Simulation summary

Q: What does PBE0@PBE give for a 2D form of Bi₂Se₂Te (parallel-stacked bilayer, Se on top of Se)?
A: The electron affinity is 4.27 eV.

Task: estimate the PBE result for H-phase AlTi₂C.
Answer: density of states within about 0.4 eV of the Fermi level 0.406 states/eV per atom

Task: estimate the SCAN result for ordered Sn₀.₅Ge₀.₅ in #166 (remark: doubtful: it includes the strain energy of another functional's geometry).
Answer: energy of formation 0.12 eV/atom

Experimentally, CsCdCl3 (6-layer polytype, P63/mmc) has a formation enthalpy of -873 kJ/mol (powder, 298.1 K, solution calorimetry).
Q: What does PBEsol give for cubic caesium cadmium chloride?
A: The energy of formation is -1.53 eV/atom.